First-principles data

formula & space group & case & method & remark & net magnetic moment μ [μ_B/atom] & lab value \\
\hline
tetragonal Fe$_2$Nb & #139 & - & optB88-vdW & - & 1.17 & - \\
Heusler AlCo$_2$Ta & - & -2.25% (001) biaxial strain & optB88-vdW & - & 0.36 & unstrained AlCo2Ta (Fm-3m): saturation moment per atom = 0.375 μB \\
Rh3Co2 & I4/mmm & - & HSE06 & - & 1.56 & - \\
tetragonal Au$_2$Ti & #139 & - & PBEsol & - & 0.09 & - \\
α-O$_4$Sr$_2$V & - & +1.6% (100) biaxial strain & PBEsol & - & 0.12 & - \\
orthorhombic Fe$_3$Mn$_2$ & #69 & at p = 12 GPa & PBEsol & - & 1.50 & - \\
Fe2Al & I4/mcm & - & r2SCAN+rVV10 & - & 1.64 & - \\
trigonal Ca$_2$FeO$_3$ & #164 & - & PBEsol0 & - & 0.67 & - \\
FeCu2In4 & I4/mmm & - & PBEsol & not the ground state & 0.19 & - \\
cubic AuMnPt$_6$ & #225 & - & HSE06 & not the ground state & 0.83 & - \\
monoclinic CoI$_6$Sn$_2$ & #12 & - & M08-SO & - & 0.33 & - \\
rhombohedral Cl$_6$RbRe & #148 & lattice parameters set to CsReCl$_6$ values & r2SCAN & - & 0.25 & - \\
tetragonal Mn$_2$Sn & #129 & - & r2SCAN & - & 2.55 & Mn2Sn (P63/mmc): saturation moment per atom = 0.9 μB \\
cubic IrMgMoRu & #216 & lattice parameters set to MgTaRuIr values & PBEsol+SOC & - & 0.00 & - \\
orthorhombic Fe$_5$Sn & #65 & lattice parameters set to Fe$_5$Ge values & r2SCAN & - & 2.11 & - \\
CaNi4O8 & R-3m & +1% biaxial strain in the (0001) plane & LDA & - & 0.14 & - \\